DFT results

Within r2SCAN, Cs$_{2}$GaAlSe$_{4}$ in No. 5 is found to have a density of 4.03 g/cm³, an energy above competing phases of 8 meV/atom and a cohesive energy of 3.52 eV/atom.
ZrBe$_{2}$ in No. 191 was studied in r2SCAN, where its density equals 4.43 g/cm³, its energy above competing phases equals 23 meV/atom, its cohesive energy equals 4.62 eV/atom and its states at Fermi level equals 0.56 per eV per atom. Experiment gives ZrBe2 (P6/mmm) a density of 4.429 g/cm³ (X-ray density).
Rb3Ga5As14 in P23 was studied in HSE06, where its calculated least direct gap equals 0.77 eV.
Within r2SCAN, the neutral point defect V$_\text{O}$ in KSbO3-type La$_{3}$Ir$_{3}$O$_{11}$ (O-rich chemical potentials) is found to have a formation energy of 2.8 eV.
Within r2SCAN+U, MoTeO$_{6}$ in No. 15 is found to have a shear modulus of 94 GPa and a Young's modulus of 202 GPa.
LiY2AgTe4 in P3m1 was studied in r2SCAN+rVV10, where its bulk modulus equals 40 GPa.
BaPd5 in Pnma was studied in r2SCAN, where its net magnetic moment equals 0.0 μB/atom.
Within HSE06, NaCoMnO$_{4}$ in No. 59 is found to have a calculated least direct gap of 3.45 eV.
Within r2SCAN, a (0001)-oriented surface of Si$_{2}$O(BO$_{3}$)$_{2}$ in No. 150 (remark: may be polar) is found to have a surface energy of 1.1 J/m2.
WIr$_{2}$ in No. 63 was studied in r2SCAN, where its density equals 21.52 g/cm³, its energy above competing phases equals 61 meV/atom, its cohesive energy equals 7.70 eV/atom and its states at Fermi level equals 0.54 per eV per atom.
Within HSE06, CsRbC$_{2}$O$_{4}$ in No. 26 is found to have a calculated least direct gap of 4.81 eV and a calculated band gap with spin-orbit coupling of 4.72 eV.
Within r2SCAN, CsZr$_{6}$Se$_{8}$ in No. 147 (face: (1 0 0)) is found to have a surface energy of the lowest termination of (100) of 0.40 J/m² and a work function of the lowest termination of (100) of 4.23 eV.
Sr$_{8}$CoMn$_{7}$Se$_{8}$O$_{48}$ in No. 149 was studied in r2SCAN+U (remark: the magnetic order is undecided), where its largest atomic moment equals 2.58 μB, its magnetisation equals 0.05 T and its lead of parallel spins over the best other order equals -1 meV per magnetic atom.
Within r2SCAN, CoRuPd in R-3m is found to have a volume of 13 Å³/atom.
Within r2SCAN, a (102)-oriented surface of SrCaCuScO$_{3}$S in No. 129 is found to have an ionization energy of 2.9 eV.
Sr$_{4}$Bi$_{2}$S$_{7}$ in No. 166 was studied in HSE06+D3, where its calculated band gap equals 1.7 eV.
A (021)-oriented surface of Tl$_{8}$HfMo$_{6}$O$_{24}$ in No. 12 was studied in r2SCAN (remark: perhaps lowered by a distortion), where its surface energy equals 0.2 J/m2.
Cs$_{6}$Li$_{6}$Sc$_{47}$In$_{37}$Te$_{96}$ in No. 164 was studied in r2SCAN+rVV10, where its formation energy equals -1.1 eV/atom.
alpha-GeSe was studied in r2SCAN+D4, where its net magnetic moment equals 0.0 μB/atom.
The point defect O$_\text{i}$ in Ba$_{2}$SrFe$_{2}$O$_{6}$ in No. 139 was studied in r2SCAN+U, where its volume that one added O atom takes up equals 1.8 Å³, its change of the cell's net moment with one O atom added equals 0.90 μB and its size of the change of volume on adding one O atom equals 1.8 Å³.
CsNa$_{2}$CuAg$_{2}$Sb$_{2}$ in No. 12 was studied in QSGW, where its least direct gap by QSGW equals 1.40 eV.
Within LDA, SrNiRhGa$_{2}$ in No. 129 is found to have a bulk modulus of 105 GPa.
Within r2SCAN, Mo$_{3}$B in No. 63 is found to have a density of 9.43 g/cm³, an energy above competing phases of 79 meV/atom, a cohesive energy of 5.95 eV/atom and a states at Fermi level of 0.63 per eV per atom.
Within HSE06, TmLuO$_{2}$(O$_{2}$) in No. 2 (remark: 4f levels left out) is found to have a calculated least direct gap of 5.52 eV.
Li3Co3TaO7 in R3 was studied in HSE06, where its formation energy equals -2.1 eV/atom.
rhombohedral LaFeO3 in R-3c was studied in r2SCAN+U, where its net magnetic moment equals 0.0 μB/atom. Experiment gives LaFeO3 (orthorhombic perovskite, Pnma) a saturation moment per atom of 0.0088 μB (single crystal, in a saturating field, weak ferromagnetic moment of canted antiferromagnet).
Within r2SCAN, ScPt9In4 in P63/mmc is found to have a formation energy of -0.7 eV/atom.
Ho$_{2}$ScNi$_{2}$ in No. 148 was studied in r2SCAN, where its formation energy equals -0.4 eV/atom.
Within r2SCAN, Hf$_{24}$Os$_{30}$Ga$_{11}$ in No. 87 is found to have a shear modulus of 129 GPa and a Young's modulus of 327 GPa.
Within r2SCAN, Sc$_{2}$Hf$_{3}$GeSe$_{10}$ in No. 2 is found to have a shear modulus of 25 GPa and a Young's modulus of 61 GPa.
PoTe$_{2}$ in No. 58 was studied in r2SCAN+rVV10, where its density equals 6.55 g/cm³ and its cohesive energy equals 2.46 eV/atom.
Ca$_{2}$SnO$_{4}$ in No. 55 was studied in r2SCAN, where its bulk modulus equals 132 GPa. In experiments on it, the bulk modulus is 125 GPa (orthorhombic Pb2PtO4-type, 300 K, high-pressure synchrotron powder XRD).